{"compound": "Li2BeSiTe4", "space_group": "No. 82", "method": "r²SCAN", "length of lattice vector a [angstrom]": 6.311, "c-axis lattice parameter [angstrom]": 11.07}
{"compound": "gamma-brass Cu9Al4", "system": "neutral Al vacancy (11-fold site), 52-atom simulation cell, Al-rich chemical potentials", "method": "HSE06", "remark": "doubtful: it includes the strain energy of another functional's geometry", "formation energy [eV]": 2.26}
{"compound": "Cd4HgTe5", "space_group": "No. 119", "system": "neutral Hg antisite on the Cd site (site 1 of 2), simulation box of 30 atoms", "observed": "undoped Cd4HgTe5 (alloy, F-43m): band gap = 1.05 eV (300 K, optical transmission)", "method": "DD-PBE0+SOC", "theoretical largest spacing between adjacent energy levels near the Fermi level [eV]": 0.553, "theoretical highest occupied to lowest unoccupied eigenvalue gap [eV]": 0.553}
{"compound": "Ta2SnO6(010) surface", "space_group": "No. 12", "system": "7.7 Å thick", "method": "PBEsol", "ionisation energy [eV]": 5.65}
{"compound": "Pd5Se4(001) surface", "space_group": "No. 14", "system": "10.8 Å thick", "method": "optB88-vdW", "remark": "doubtful: it includes the strain energy of another functional's geometry", "surface formation energy [J m-2]": 0.66}
{"compound": "MgZr", "system": "(001) film, about 10 Å thick ({100} on the underlying cubic axes), with Cd for the outermost Mg", "method": "HSE06", "density of states N(E) averaged over approximately EF ± 0.2 eV [states/eV per atom]": 0.802}
{"compound": "AuSn5Sb4(100) surface", "space_group": "No. 139", "system": "4.2 Å thick", "method": "r²SCAN", "surface formation energy [J m-2]": 0.30}
{"compound": "Pt5Se9Te", "space_group": "No. 8", "method": "BEEF-vdW", "remark": "doubtful: it includes the strain energy of another functional's geometry", "formation enthalpy [eV/atom]": -0.31}
{"compound": "TiTaGe(001) surface", "space_group": "No. 139", "system": "21.2 Å thick", "method": "r²SCAN", "vacuum work function [eV]": 3.61}
{"compound": "Zn2ScAs2", "space_group": "No. 164", "method": "HISS", "density of states N(E) averaged over approximately EF ± 0.4 eV [states/eV per atom]": 0.329}
{"compound": "Pt2S3Se", "space_group": "No. 12", "system": "two-dimensional structure, 2 layers thick", "method": "HSE06+D3", "theoretical VBM–CBM gap [eV]": 1.78}
{"compound": "BaSrCu6O8", "space_group": "No. 71", "method": "HSE06", "remark": "doubtful: it includes the strain energy of another functional's geometry", "BaCu3O4–SrCu3O4 mixing energy (Cmmm endmembers as reference) [meV atom⁻¹]": 2.799}
{"compound": "CrRu2(100) surface", "space_group": "No. 12", "system": "4.6 Å thick", "method": "r2SCAN+rVV10", "surface formation energy [J m-2]": 3.30}
{"compound": "MgPb4Se5", "space_group": "No. 12", "system": "substitutional Li impurity at the Pb site (site 1 of 2), 1/12 substitution", "method": "HSE06", "remark": "doubtful: it includes the strain energy of another functional's geometry", "substitutional energy [eV]": -0.32}
{"compound": "Ge2SnSiO8", "space_group": "No. 44", "method": "rigid-ion Morse (force field)", "G_Hill [GPa]": 74.98, "Young's modulus (Voigt–Reuss–Hill average) [GPa]": 205.4, "ω_max(Γ) of the simulation cell [cm⁻¹]": 997.6, "GeSiO4–GeSnO4 mixing energy (I41md endmembers as reference) [meV atom⁻¹]": 24.26, "Hill-averaged Poisson ratio": 0.370, "longitudinal wave speed cL in a polycrystal [km s⁻¹]": 7.807}
{"compound": "Ta6RhNi", "space_group": "No. 200", "method": "r²SCAN", "atomic volume [Å^3/atom]": 16.6}
{"compound": "SrRhGa3(100) surface", "space_group": "No. 107", "system": "10.8 Å thick", "method": "rev-vdW-DF2", "remark": "doubtful: it includes the strain energy of another functional's geometry", "surface formation energy [J m-2]": 1.02}
{"compound": "CoPd3", "space_group": "No. 194", "observed": "CoPd3 (phase not stated): ordered moment = 2 μB (for Co, neutron diffraction)", "method": "PBEsol", "density of states N(E) averaged over approximately EF ± 0.4 eV [states/eV per atom]": 1.395, "spin polarisation of the electronic states near the Fermi level [%]": -61.83, "maximum site-projected spin moment [Bohr magnetons]": 2.071, "ΔH_mix from the P63/mmc end members Co and Pd [meV atom⁻¹]": 30.88}
{"compound": "Cs4CdNi3F12", "space_group": "No. 166", "system": "substitutional Pt impurity at the Ni site (site 1 of 2), 1/6 substitution", "method": "r²SCAN", "total spin moment per cell [Bohr magnetons]": 8, "maximum site-projected spin moment [Bohr magnetons]": 1.750}
{"compound": "Ir6CoGa5", "space_group": "Immm", "system": "(001) surface, 12.7 Å film", "method": "PBEsol", "net spin moment [μB per atom]": 0.16}
{"compound": "Sr2Rh(110) surface", "space_group": "No. 225", "system": "10.2 Å thick", "method": "PBEsol", "density of states N(E) averaged over approximately EF ± 0.2 eV [states/eV per atom]": 0.867}
{"compound": "PdAsS(001) surface", "space_group": "No. 198", "system": "11.8 Å thick", "method": "r²SCAN", "electron affinity χ [eV]": 5.07}
{"compound": "MnCoO4", "space_group": "No. 12", "method": "PBEsol+DMFT", "largest long-lived d-shell local moment in the paramagnetic state [Bohr magnetons]": 2.911, "maximum short-time (τ = 0) d-shell moment [Bohr magnetons]": 3.132}
{"compound": "Mn2CoFe3", "space_group": "No. 164", "method": "MEAM (force field)", "atomic volume [Å^3/atom]": 11.8}
{"compound": "SrCF(010) surface", "space_group": "No. 12", "system": "8.1 Å thick", "method": "HSE06", "surface formation energy [J m-2]": 0.63}
{"compound": "MgRuIrGe", "space_group": "No. 216", "method": "PBEsol", "remark": "without LO-TO splitting", "highest-frequency Γ mode without LO–TO splitting [cm⁻¹]": 352}
{"compound": "CaNiGa4", "space_group": "No. 51", "method": "PET-OMat-S (machine-learned potential)", "bulk elastic modulus [GPa]": 62}
{"compound": "RbLiRhF6(11-20) surface", "space_group": "No. 149", "system": "7.9 Å thick", "method": "PBEsol", "maximum site-projected spin moment [Bohr magnetons]": 0.632}
{"compound": "Ca2MgTe3", "space_group": "No. 71", "method": "SevenNet-0 (machine-learned potential)", "formation enthalpy [eV/atom]": -1.37}
{"compound": "BiSb2GaSe6", "system": "two-dimensional structure", "method": "HSE06", "remark": "doubtful", "electron affinity χ [eV]": 4.64}
{"compound": "Nb3Ge2(100) surface", "space_group": "No. 127", "system": "10.2 Å thick", "method": "PBEsol", "vacuum work function [eV]": 4.32}
{"compound": "Cu2CdSnS2Se2", "space_group": "No. 42", "system": "substitutional Pb impurity at the Sn site, 1/4 substitution", "method": "HISS", "remark": "doubtful", "theoretical largest spacing between adjacent energy levels near the Fermi level [eV]": 1.129}